crystal; space group; case; experimental value; theory; formation enthalpy [eV/atom]
alpha-ZnP2O6; C2/c; -; ZnP2O6 (phase not stated): formation enthalpy -497.9 kcal/mol (single crystal, 298.15 K); r2SCAN; -2.2
maldonite (Au2Bi); -; -; -; r²SCAN+rVV10; 0.0
AcPdP; P-6m2, No. 187; -; -; r2SCAN; -1.4
HoNiSb; F-43m; -; -; r2SCAN; -1.0
Zr2Pt2GaAs; I-42d, No. 122; -; -; r2SCAN; -1.1
NaBaSb; P-62m, No. 189; -; -; r²SCAN+rVV10; -1.1
CoIr6Al; Fm-3m; -; -; r2SCAN; -0.2
HgTaF7; Cmcm, No. 63; -; -; r2SCAN; -2.9
TlInCl6; C2, No. 5; -; -; r²SCAN+rVV10; -1.2
SrCdZnF6; Cmcm, No. 63; -; -; r2SCAN; -3.1
Cd2SnO4; Pbam, No. 55; -; -; r2SCAN; -1.5
Ta2RuPtSn2; P-4m2; -; -; PBE; -0.4
SrLu2O4; Fd-3m, No. 227; -; -; r2SCAN; -3.6
Ba11Te9F4; R-3m, No. 166; -; -; r²SCAN+rVV10; -2.6
K2NiF6; Fm-3m, No. 225; -; formation enthalpy -1963 kJ/mol (at 298 K, by solution calorimetry); r²SCAN+U; -2.4
Hf2Br7; P-1, No. 2; treated as non-magnetic; -; vdW-DF-cx; -1.3
HfCo2SiC; Cmcm, No. 63; -; -; r2SCAN; -0.5
Na2DyCl5; P21/c, No. 14; -; -; r²SCAN+rVV10; -2.4
LaBiO2Se; I4mm, No. 107; -; -; r²SCAN+D4; -2.3
NiCuSi; Pnma, No. 62; -; -; r2SCAN; -0.2
ZrCu2Cd; Fm-3m, No. 225; -; -; PBE; -0.2
Pr2Sm2O4Se3; Amm2; -; -; HSE06; -2.9
Rh4B; Pm-3m, No. 221; -; -; PBE; 0.1
Tl7Se2Br3; P21/m; -; -; r2SCAN; -0.7